Computed values

| compound | space group | method | volume per atom [Å³ per atom] | experimental value |
|---|---|---|---|---|
| cubic RhAsTe | P2₁3, #198 | DFT-r2SCAN | 19.9 | - |
| monoclinic K₂BeO₂ | P2₁/c, #14 | DFT-r2SCAN | 15.9 | - |
| Li4NpO5 | I4/m | DFT-r2SCAN | 9.8 | - |
| ZnBeSe2 | Pna21 | DFT-r2SCAN | 19.8 | - |
| orthorhombic Hf(CN₂)₂ | Pbcn, #60 | DFT-r2SCAN | 16.1 | - |
| LiTi3Se6 | P-3m1 | r2SCAN+rVV10 | 20.6 | - |
| monoclinic Li₂CuP₂O₇ | C2/c, #15 | DFT-r2SCAN | 12.2 | - |
| Zr2SnC MAX phase | P63/mmc | DFT-r2SCAN | 18.1 | - |
| monoclinic Co(BF₄)₂ | C2/c, #15 | r2SCAN+U+rVV10 | 11.3 | - |
| tetragonal LiOH | P4/nmm, #129 | r2SCAN+rVV10 | 8.5 | volume 9.08 Å³/atom (diffraction) |
| tetragonal Hg₂CdZnS₄ | I4̄2m, #121 | DFT-r2SCAN | 24.1 | - |
| monoclinic SiP₂O₇ | P2₁/c, #14 | DFT-r2SCAN | 10.9 | volume 10.88 Å³/atom (diffraction) |
| Ca3Al3N5 | P-1 | DFT-r2SCAN | 13.2 | - |
| orthorhombic TcBr₃ | Pmmn, #59 | r2SCAN+rVV10 | 27.3 | volume 26.39 Å³/atom (149 K, diffraction) |
| trigonal BaBiSbO₆ | P3̄1c, #163 | DFT-r2SCAN | 16.6 | - |
| monoclinic SnMoF₆ | C2/m, #12 | r2SCAN+U | 18.7 | - |
| rhombohedral NaZn₄As₃ | R3̄m, #166 | DFT-r2SCAN | 20.2 | volume 20.61 Å³/atom (200 K, diffraction) |
| tetragonal YbCu₂Si₂ | I4/mmm, #139 | DFT-r2SCAN | 15.5 | - |
| triclinic MnAl₂SeS₃ | P1, #1 | DFT-r2SCAN | 22.6 | - |
| monoclinic BaGa₄O₇ | C2/c, #15 | DFT-r2SCAN | 15.0 | - |
| Li2CdSiO4 | Pmn21 | DFT-r2SCAN | 10.9 | Li2CdSiO4 (Pnma): volume 11.11 Å³/atom (diffraction) |
| tetragonal SrMn₂As₂ | I4/mmm, #139 | DFT-r2SCAN | 21.8 | - |
| orthorhombic PbB₅O₇F₃ | Cmc2₁, #36 | DFT-r2SCAN | 11.1 | volume 11.08 Å³/atom (296 K, diffraction) |
| Ni2PdSb6 | P-31m | DFT-r2SCAN | 22.1 | - |
| rhombohedral NaBa₃RuO₆ | R3̄c, #167 | DFT-r2SCAN | 16.0 | volume 15.91 Å³/atom (diffraction) |
| Ge2SiAs3 | C2/m | r2SCAN+rVV10 | 23.4 | - |
| hexagonal LaInO₃ | P6₃cm, #185 | DFT-r2SCAN | 15.7 | LaInO3 (Pnma): volume 13.97 Å³/atom (295 K, diffraction) |
| orthorhombic BaBiO₂I | Cmcm, #63 | DFT-r2SCAN | 25.6 | volume 24.69 Å³/atom (diffraction) |
| rhombohedral KYbSe₂ | R3̄m, #166 | r2SCAN+rVV10 | 28.1 | volume 27.68 Å³/atom (293 K, diffraction) |
| monoclinic Sr₂CoSbO₆ | C2/m, #12 | r2SCAN+U | 12.4 | - |
| tetragonal Cu₂ZnSnS₄ | P4̄2c, #112 | DFT-r2SCAN | 19.8 | Cu2ZnSnS4 (I-4): volume 20.02 Å³/atom (293 K, diffraction) |
| trigonal Sr₂H₃I | P3̄m1, #164 | DFT-r2SCAN | 19.9 | - |